{"formula": "rhombohedral ZnGeAs2", "sg": "R3m, #160", "expt.": "ZnGeAs2 (I-42d): band gap = 1.15 eV", "xc": "r²SCAN", "calculated E_g [eV]": 0.00}
{"formula": "orthorhombic Cu2HOI", "sg": "Pnma, #62", "case": "at 4 GPa", "xc": "HSE", "calculated E_g [eV]": 2.63}
{"formula": "trigonal MgZn3O4", "sg": "P3m1, #156", "case": "+2% uniaxial strain along [0001]", "expt.": "MgZn3O4 (alloy, P63mc): band gap = 3.83 eV (film, optical absorption)", "xc": "GGA-PBEsol", "calculated E_g [eV]": 1.06}
{"formula": "Ga5As4Sb", "sg": "I-4m2", "xc": "r²SCAN", "calculated E_g [eV]": 0.58}
{"formula": "delta-AuSn", "sg": "P63/mmc", "case": "+3% shear strain between [0001] and [11-20]", "expt.": "unstrained AuSn (B8_1, P63/mmc): band gap = 0 eV (a metal, no gap)", "xc": "WC", "calculated E_g [eV]": 0.00}
{"formula": "Mo3ReS8", "sg": "Pmm2", "case": "-1.6% biaxial strain in the (010) plane", "xc": "rev-vdW-DF2", "calculated E_g [eV]": 0.00}
{"formula": "monoclinic Au2InGaO4", "sg": "C2/m, #12", "xc": "HSEsol", "calculated E_g [eV]": 0.89}
{"formula": "monoclinic Nb2CN", "sg": "C2/m, #12", "case": "-4.5% biaxial strain in the (001) plane, other dimensions held", "xc": "GGA-PBE", "calculated E_g [eV]": 0.00}
{"formula": "Hg2SO4", "sg": "P2/c", "case": "-3% biaxial strain in the (001) plane", "xc": "DFT-LDA", "calculated E_g [eV]": 2.03}
{"formula": "tetragonal In2TeS", "sg": "P4/mmm, #123", "xc": "GGA-PBE", "calculated E_g [eV]": 0.00}
{"formula": "In2Al2AsSb3", "sg": "Imm2", "case": "at 0.5 GPa", "xc": "r²SCAN", "calculated E_g [eV]": 0.00}
{"formula": "Sc5PtSb3", "sg": "P63/mcm", "xc": "LAK", "calculated E_g [eV]": 0.00}